Computed values

According to GGA-PBEsol, CsCl-type InPd has a volume of 17.1 Å³ per atom.
At the GGA-PBEsol level, a neutral Ta-on-Nb antisite (Ta(Nb)) in Ru3NbTa2 (space group P4/mmm, No. 123) (periodic cell with 24 atoms) shows a density of states within about 0.4 eV of the Fermi level of 0.853 states/eV per atom.
At the GGA-PBEsol level, a 2D sheet of ZrSnS4 (remark: doubtful: the gap is so narrow that the bands may be inverted) shows a hole mass (harmonic mean over directions) of 0.320 m_e.
At the PET-OMat-S (machine-learned potential) level, a (010) slab of W3Ge2Si4 (space group Fmm2, No. 42) (t_film = 20.6 Å) shows a surface energy of 1.60 J/m².
At the GGA-PBEsol level, a (11-20) slab of Li4SrCTe (space group R3m, No. 160) (t_film = 6.4 Å) (remark: doubtful: the cells may differ in a second way, such as a distortion that only some of them made, so their differences needn't come from the stated change) shows an ionization energy of 2.97 eV.
At the MACE-MPA-0 (machine-learned potential) level, AlGa2ScO6 (space group R3, No. 146) shows a bulk modulus of 188 GPa.
At the PBE+D3(BJ) level, P at the O position (P(O)) (6-fold site) in hexagonal lanthanum sesquioxide (space group P-3m1, No. 164) (+1.5% biaxial strain in the (0001) plane, 1/18 doping) (remark: doubtful: it includes the strain energy of another functional's geometry) shows a substitution energy of 5.64 eV.
According to GGA-PBEsol, Rb2SnI6 (space group Fm-3m) has a volume of 41.8 Å³ per atom. In the lab, it shows a volume of 43.36 Å³/atom (diffraction).
According to GGA-PBEsol, Sc2Ba3S6 (space group I4/mmm, No. 139) has a lattice constant a of 4.898 Å, a lattice constant c of 24.70 Å, a density of 3.890 g/cm³, a mean distance to the nearest neighbour of 2.625 Å and a mean distance from Ba to its 8 nearest neighbours of 3.317 Å.
At the LDA level, a (001) slab of elemental silicon (space group C2/m, No. 12) (H-capped slab of thickness 4.7 Å) shows a computed smallest direct gap of 1.927 eV. Experiment gives bulk Si (phase not stated) a smallest direct gap of 3.4 eV (4 K).
At the rev-vdW-DF2 level, a neutral vacancy on the Te sublattice (V(Te)) (next to 3 Sc) in Sc2Ge2Te5 (space group P-3m1, No. 164) (periodic cell with 36 atoms) (remark: doubtful: the moment doesn't fit the electron count, so bands are partly filled on this k-mesh) shows a net spin moment of the cell of 1.317 μB and a largest spin moment on one atom of 0.183 μB.
According to PBE0, NaCl-type potassium iodide has a computed widest gap near the Fermi level of 5.802 eV and a computed gap between filled and empty levels of 5.802 eV. Measurements on it find an optical gap of 5.8 eV (lowest absorption peak).
According to GGA-PBEsol, a neutral vacancy on the Se sublattice (V(Se)) in cadmium(II) selenide (space group Cmc2_1, No. 36) ((11-20)-oriented, in-plane biaxial strain of -0.8%, supercell size 32 atoms) has a mean outward shift of the defect site's first shell of neighbours of -0.338 Å and a largest shift of a host atom of 0.736 Å.
According to GGA-PBEsol, a (010) slab of MoWSi4 (space group Cmmm, No. 65) (t_film = 15.6 Å) has a density of states within about 0.2 eV of the Fermi level of 0.311 states/eV per atom.
According to LDA, PbAu2Ca2 (space group P4/mbm, No. 127) has a computed band gap of 0.00 eV.
According to rVV10, CuAl2-type NiZr2 has a density of states within about 0.2 eV of the Fermi level of 1.039 states/eV per atom.
At the r²SCAN level, the (110) surface of ScHfCu2 (space group P4/mmm) (6.8 Å film) shows a surface energy of 1.66 J/m².
According to LDA, a (10-10) slab of 2H-carborundum (H-capped slab of thickness 10.6 Å) has an ionization energy of 5.13 eV.
At the PET-OMAD-S (machine-learned potential) level, I at the Te position (I(Te)) in SnPbSe2Te (space group R3m, No. 160) (1/7 substitution) (remark: doubtful: it includes the strain energy of another functional's geometry) shows a substitution energy of -0.71 eV.
According to GGA-PBEsol, Ge4SnSiN8 (space group Pm, No. 6) has an electron effective mass of 0.26 electron masses.
According to PBE+D3(BJ), a 2D sheet of tungsten sulfide selenide (space group P-3m1, No. 164) (number of layers: 2) has a computed smallest direct gap of 1.747 eV. As measured, WSeS (alloy, P63/mmc) has an optical gap of 1.77 eV (1 layer, micro-photoluminescence peak).
According to HSE06@PBE, AlGaInSb3 (space group Imm2, No. 44) has a computed smallest direct gap of 0.876 eV.
At the PBE+D3(BJ) level, copper thiogallate (space group Pmn2_1, No. 31) shows a lattice constant a of 3.774 Å, a lattice constant b of 7.480 Å and a lattice constant c of 5.290 Å.
According to LDA, the (11-20) surface of CdZnS2 (space group P3m1) (8.0 Å film) has an ionization energy of 6.36 eV.